{"formula": "Sn3Hf2O10", "sg": "#12", "xc": "hybrid DFT (HSE06)", "theoretical band gap [eV]": 4.93}
{"formula": "VKO2", "sg": "#122", "xc": "DFT (PBE)", "largest atom-resolved magnetic moment [μ_B]": 1.42, "saturation magnetic polarisation Js [T]": 0.36, "absolute DOS spin polarization at EF [%]": 100, "energy gain of the FM state over the most stable alternative spin configuration [meV per magnetic atom]": 43.1}
{"formula": "Zr2KAs2", "sg": "#139", "xc": "DFT (r2SCAN)", "magnetic moment [μB per atom]": 0.00}
{"formula": "CdFeInS4", "sg": "P3m1", "xc": "DFT (r2SCAN)", "magnetisation μ₀M with spins free to rotate [T]": 0.00, "net magnetisation per magnetic atom with non-collinear spins allowed [μ_B]": 0.00}
{"formula": "Ba2SrCl6", "sg": "Immm", "xc": "r2SCAN+rVV10", "mass density [g/cm³]": 3.44, "decomposition energy (negative if stable) [meV/atom]": 23, "cohesive energy Ec [eV/atom]": 4.56}
{"formula": "GaCo2La", "sg": "#51", "xc": "DFT (PBE)", "heat of formation [eV/atom]": -0.31}
{"formula": "Pd2V", "sg": "#71", "xc": "DFT (r2SCAN)", "mass density [g/cm³]": 10.12, "decomposition energy (negative if stable) [meV/atom]": -54, "cohesive energy Ec [eV/atom]": 4.60, "total density of states (TDOS) at EF [per eV per atom]": 0.63}
{"formula": "ordered Hg0.75Zn0.25Se", "sg": "#121", "xc": "r2SCAN+rVV10", "bulk modulus K [GPa]": 55}
{"formula": "TmCsS2", "sg": "#166", "xc": "r2SCAN+rVV10", "−ΔE_rxn for O2 uptake [eV per molecule]": 5.94, "first-step O2 uptake by mass [%]": 4.4}
{"formula": "Ga2Ca5As6", "sg": "#55", "xc": "G₀W₀@r2SCAN (with r2SCAN's spin-orbit coupling added)", "theoretical spin-orbit-corrected G0W0 minimum direct gap [eV]": 0.94, "theoretical direct QP gap minus fundamental QP gap (G_0W_0, SOC included) [eV]": 0.00}
{"formula": "olivine-type Mg2SiS4", "sg": "#62", "xc": "r2SCANh", "average volume per atom [Å³ per atom]": 19.9}
{"formula": "BePb3O4", "sg": "#173", "xc": "hybrid DFT (HSE06)", "average volume per atom [Å³ per atom]": 18.3}
{"formula": "Ga4ZnCoLu", "sg": "#25", "xc": "DFT (r2SCAN)", "average volume per atom [Å³ per atom]": 16.3}
{"formula": "PtScSi", "sg": "#189", "xc": "a learned potential, harmonic, on a structure that the potential relaxed and DFT didn't", "lowest Γ-point optical phonon frequency from a machine-learned potential (negative if imaginary) [1/cm]": 58, "ω_max(Γ) (MLIP, no LO-TO splitting) [1/cm]": 397, "minimum phonon frequency over cell-doubling q-points with a machine-learned interatomic potential (negative values denote imaginary frequencies) [1/cm]": 54, "most negative phonon frequency (MLIP, 0 if no imaginary modes) [1/cm]": 0, "maximum phonon frequency (machine-learning potential) [1/cm]": 418, "⟨ωph⟩ (ML potential) [1/cm]": 218}
{"formula": "Rb4K2Kr3Te3", "sg": "I4/mmm", "xc": "DFT (r2SCAN)", "heat of formation [eV/atom]": -0.89}
{"formula": "lithium osmate (LiOsO3)", "sg": "#12", "xc": "DFT (r2SCAN)", "largest atom-resolved magnetic moment [μ_B]": 1.24, "saturation magnetic polarisation Js [T]": 0.00}
{"formula": "palladium(II) hexafluoropalladate(IV) (PdF3)", "sg": "#102", "experiment": "PdF3 (R-3c): volume = 12.78 Å³/atom (diffraction)", "xc": "DFT (r2SCAN)", "average volume per atom [Å³ per atom]": 13.6}
{"formula": "NbBr2Cl3", "sg": "#194", "xc": "optB86b-vdW", "magnetic moment [μB per atom]": 0.00}
{"formula": "Mn3O8", "sg": "#166", "xc": "r2SCAN+U", "average volume per atom [Å³ per atom]": 11.0}
{"formula": "RuLaSrO4", "sg": "#107", "xc": "DFT (r2SCAN)", "mass density [g/cm³]": 6.71, "decomposition energy (negative if stable) [meV/atom]": 83, "cohesive energy Ec [eV/atom]": 5.90, "total density of states (TDOS) at EF [per eV per atom]": 0.24}
{"formula": "MgH6C2O6S2", "sg": "P-3", "xc": "r2SCAN+rVV10", "heat of formation [eV/atom]": -1.08}
{"formula": "Fe2NiBe3", "sg": "P63/mmc", "xc": "DFT (PBE)", "magnetic moment [μB per atom]": 0.66}
{"formula": "Be2Ru", "sg": "#129", "xc": "DFT (r2SCAN)", "heat of formation [eV/atom]": -0.29}
{"formula": "NaC7", "sg": "#65", "xc": "r2SCAN+rVV10", "heat of formation [eV/atom]": 0.03}
{"formula": "NaBiSe2O8", "sg": "#12", "xc": "hybrid DFT (HSE06)", "theoretical smallest direct band-gap energy Eg,dir [eV]": 4.94, "mass density [g/cm³]": 4.40, "decomposition energy (negative if stable) [meV/atom]": -1}
{"formula": "Li3AlP2", "sg": "Ibam", "experiment": "Li3AlP2 (orthorhombic, Cmce): band gap = 2.75 eV (approximate value)", "xc": "DFT (r2SCAN)", "theoretical band gap [eV]": 2.13}
{"formula": "MnLaLiTe3", "sg": "#182", "xc": "DFT (r2SCAN)", "average volume per atom [Å³ per atom]": 30.1}
{"formula": "rock-salt strontium monoselenide", "sg": "#225", "xc": "G0W0 with the Bethe-Salpeter equation (from r2SCAN)", "lowest direct exciton energy (G0W0+BSE) [eV]": 4.36, "theoretical exciton binding energy Eb accounted for in the optical band gap [eV]": 0.28}
{"formula": "spinel sodium wolframate", "xc": "G₀W₀@r2SCAN", "theoretical difference between the direct and fundamental G0W0 band gaps without excitonic effects [eV]": 0.00}
{"formula": "ScLiCl2", "sg": "#194", "xc": "r2SCAN+rVV10", "heat of formation [eV/atom]": -1.75}
{"formula": "BeEu2Si3", "sg": "#44", "xc": "DFT (r2SCAN)", "shear elastic modulus [GPa]": 60.9, "E-modulus [GPa]": 143}
{"formula": "MnBaAs2", "sg": "#38", "xc": "DFT (r2SCAN)", "theoretical band gap [eV]": 0.38}